{"formula": "LaInO3 (lanthanum indate)", "sg": "#194", "case": "+2.4% (0001) biaxial strain", "xc": "WC", "calculated smallest direct gap [eV]": 2.370}
{"formula": "AuNi", "sg": "Pm-3m", "xc": "hybrid DFT (HSE06)", "remark": "without LO-TO splitting", "top optical phonon [cm-1]": 205}
{"formula": "BaSr2Si6", "sg": "#148", "xc": "DFT (PBEsol)", "bulk modulus [GPa]": 59}
{"formula": "Cs3KAu2AsP", "sg": "Pm", "xc": "DFT (r2SCAN)", "shortest distance from Au to its first shell of neighbours [Å]": 2.389, "longest distance from Au to its first shell of neighbours [Å]": 2.510}
{"formula": "Mn5As", "sg": "#65", "xc": "DFT (PBEsol)", "remark": "doubtful", "bulk modulus [GPa]": 208}
{"formula": "HfTiNS", "sg": "#160", "xc": "MACE-MPA-0 (machine-learned potential)", "remark": "without LO-TO splitting", "top optical phonon [cm-1]": 373}
{"formula": "CuSnAs", "sg": "#186", "xc": "DFT-LDA", "volume [Å³/atom]": 21.2}
{"formula": "Al2GaP3", "sg": "#146", "xc": "hybrid DFT (HSE06)", "energy of formation [eV/atom]": -0.66}
{"formula": "rhombohedral ZnIn2S4", "sg": "R3m", "case": "+0.5% biaxial strain in the (0001) plane", "xc": "HSE06+D3", "remark": "without LO-TO splitting", "top optical phonon [cm-1]": 379}
{"formula": "CdCrSn", "sg": "#129", "xc": "optB86b-vdW", "net moment [μB/atom]": 0.00}
{"formula": "Ge2P2Te5", "sg": "#164", "xc": "DFT-LDA", "shear modulus (Hill average) [GPa]": 33.63, "Young's modulus (Hill average) [GPa]": 81.68, "elastic constant C11 [GPa]": 116.8, "elastic constant C12 [GPa]": 23.60, "elastic constant C13 [GPa]": 31.40, "elastic constant C33 [GPa]": 51.12}
{"formula": "AlB2N3", "sg": "#36", "case": "external pressure of 12 GPa", "xc": "GW (G0W0 from r2SCAN)", "calculated band gap [eV]": 6.22}
{"formula": "Ca3SnSe4", "sg": "#221", "xc": "PET-OMAD-S (machine-learned potential)", "elastic Debye temperature [K]": 285.3}
{"formula": "wurtzite MgTe", "sg": "P63mc", "case": "+1.5% biaxial strain in the (0001) plane", "experiment": "unstrained MgTe (P63mc): volume 33.00 Å³/atom (diffraction)", "xc": "hybrid DFT (HSE06)", "volume [Å³/atom]": 34.3}
{"formula": "hydrogen bromide phase III", "case": "external pressure of 1 GPa", "xc": "HSE06+D3", "calculated band gap [eV]": 6.00}
{"formula": "ordered PbSe0.25Te0.75", "sg": "#123", "case": "-1.5% (110) biaxial strain", "xc": "DFT (r2SCAN)", "calculated band gap [eV]": 0.57}